Calculated properties

Crystal & Symmetry & Case & Functional & Calculated largest spacing between adjacent energy levels near the Fermi level [eV] & Calculated energy of the lowest unoccupied state relative to the highest occupied state [eV] & observed \\
\hline
Ba2SrB2O6 & R-3m & Pb substituting for Sr, 1 in 4 & DFT-HSE06 & 4.795 & 4.795 & - \\
galena (lead monosulfide) & - & - & r2SCAN+rVV10 & 0.604 & 0.604 & band gap = 0.41 eV (powder, diffuse reflectance) \\